Simulation summary

Crystal; Space group; System; Theory; Cell volume per atom [Å³ per atom]; measured
HfZrTi2Ta4Ge4; Amm2, No. 38; at 4 GPa; PBEsol; 17.0; -
Ag2SiS3; C2/c, No. 15; -; PBEsol; 20.8; -
RaPdI6; R-3m; -; PET-MAD-S 1.6 (machine-learned potential); 39.1; -
MgHg4Se2Te3; R3m; -; r2SCAN; 32.7; -
tantalum iridium germanide (TaIrGe); P-62m, No. 189; -; r2SCAN; 15.5; -
LiBSe2; I-42d; at 1.5 GPa; SevenNet-0+D3(BJ) (machine-learned potential); 16.9; -
Mg2HgZn2Se5; R3m; +2% uniaxial strain along [11-20]; PBEsol; 25.2; -
Pt3PdSi2; Cm; -; r2SCAN; 15.4; -
RbHS; Cmc2_1, No. 36; at 3 GPa; PBEsol; 20.9; -
CuHg2AlSe3S; Cm, No. 8; -; PET-OMAD-S (machine-learned potential); 23.9; -
CuPS; Pnma; -; LDA; 16.6; -
BaAgSi2P3; P2_1/m, No. 11; -; MACE-MPA-0 (machine-learned potential); 23.5; -
titanium molybdenum carbide (TiMoC); R-3m, No. 166; -; PBEsol; 12.4; -
Rb3AuBr2; I4/mmm; -; AM05; 42.9; -
Cd4SnS5; I4/mmm; -; r2SCAN; 21.1; -
strontium beryllium phosphide (SrBe2P2); I4/mmm, No. 139; -; MACE-MPA-0 (machine-learned potential); 17.0; -
CuAl2-type Ta2Ni; I4/mcm, No. 140; (100) plane strained biaxially by +2%; EAM (force field); 15.6; unstrained Ta2Ni (I4/mcm): volume 15.69 Å³/atom (diffraction)
Hg6S3Se2Te; P-4m2, No. 115; -; PBEsol; 27.9; -
MgZrZn2; Amm2; -; PET-OMAD-S (machine-learned potential); 17.6; -
TaIrCu2 intermetallic; I4/mmm, No. 139; -; PET-MAD-S 1.6 (machine-learned potential); 13.9; -
MoNi2 intermetallic; Fd-3m, No. 227; -; PBEsol; 11.8; -
barium silver silicide (BaAg2Si2); I4/mmm, No. 139; -; PET-OMAD-S (machine-learned potential); 20.9; -
Na2MgSiTe4; I-42m, No. 121; -; PBEsol; 28.3; -
gamma-GaSe; -; +0.8% axial strain in the [1-100] direction; r2SCAN+D3(BJ); 24.6; unstrained GaSe (P63/mmc): volume 24.24 Å³/atom (diffraction)